First-principles data

BiCuSnTe3 (space group P21/m); r²SCAN+rVV10; calculated energy gap including spin-orbit interaction: 0.00 eV
ScAg4In (space group P6/mmm); r2SCAN; plasma energy: 4.92 eV; rms electron group velocity at EF: 5.84 ×10⁵ m/s; ρ·λ: 12.4 ×10⁻¹⁶ Ω m²; plasma frequency along the direction where it is lowest: 3.79 eV; largest intraband plasma frequency: 5.40 eV; resistivity–mean free path product along the best axis: 10.5 ×10⁻¹⁶ Ω m²
MnTiSb2O8 (space group Cmmm); r²SCAN+U; B/G: 1.98; longitudinal speed of sound: 7.48 km/s; transverse acoustic velocity: 4.11 km/s; average speed of sound: 4.59 km/s; ΘD: 606 K; amorphous limit of the lattice thermal conductivity: 1.7 W/(m K)
Ba2MgSn3 (space group Cm); r2SCAN; imaginary part of the interband dielectric function at 3 eV: 14; imaginary part of the interband dielectric function at 5 eV: 5.5
Y4GeSiS2 (space group I-4m2); r2SCAN; ⟨q_Bader⟩(Y): 1.77 e; ⟨q_Bader⟩(Ge): -1.98 e; ⟨q_Bader⟩(Si): -2.01 e; ⟨q_Bader⟩(S): -1.54 e
VSb3(PO4)4 (space group Pm); r²SCAN+U; Curie transition temperature: 0.64 K; mean-field critical temperature: 1.9 K; asymptotic Curie temperature: 1.9 K; width of the magnon spectrum: 1.0 meV; spin-wave stiffness: 0.94 meV Å²; magnetic exchange stiffness (Aex): 0.00 pJ/m
CoRuSi (space group P4/nmm); r2SCAN; lightness (L*): 77; color coordinate a*: 1; color parameter b*: 3; CIE 1976 a,b chroma: 3
C4H14MgN2O10P2 (space group P21); r²SCAN+rVV10; formation energy: -1.11 eV atom⁻¹
Ti2RhSi2 (space group C2/m); r2SCAN; intensity reflection coefficient at 450 nm: 51 %; intensity reflection coefficient at 550 nm: 53 %; intensity reflection coefficient at 633 nm: 54 %; intensity reflection coefficient at 650 nm: 54 %
Pd8Zn2Se (space group Immm); r2SCAN; Pd 4d projected DOS at the Fermi level (states/eV per Pd atom): 0.31; Zn 3d projected DOS at the Fermi level (states/eV per Zn atom): 0.006; Se 4p projected DOS at the Fermi level (states/eV per Se atom): 0.51
ZnFe2F6 (space group P42/mnm); r²SCAN+U; electron effective mass: 0.50 mₑ
CaV2O6 (space group C2/m); r2SCAN; shear modulus: 29.4 GPa; Young's modulus of elasticity: 68.5 GPa; Poisson ratio: 0.16; density: 3.10 g/cc; K: 19.7 GPa; AU: 6.1 [experiment: bulk modulus = 49.1 GPa (powder, high-pressure synchrotron X-ray diffraction)]
Hf2Ru5SiB2 (space group P4/mbm); r2SCAN; Re(ε) at 633 nm: 13; dielectric loss factor ε″ at 633 nm wavelength: 18
La2Au3Ga2 (space group Cmcm); r2SCAN; formation energy: -0.79 eV atom⁻¹
CaLaAu2 (space group Fm-3m); r2SCAN; electronic density of states at the Fermi level N(EF): 0.70 per eV per atom
Ba2SrGa2 (space group P-3m1); r2SCAN; average Bader volume of Ba: 36.7 Å³; average Bader volume of Sr: 25.9 Å³; average Bader volume of Ga: 46.6 Å³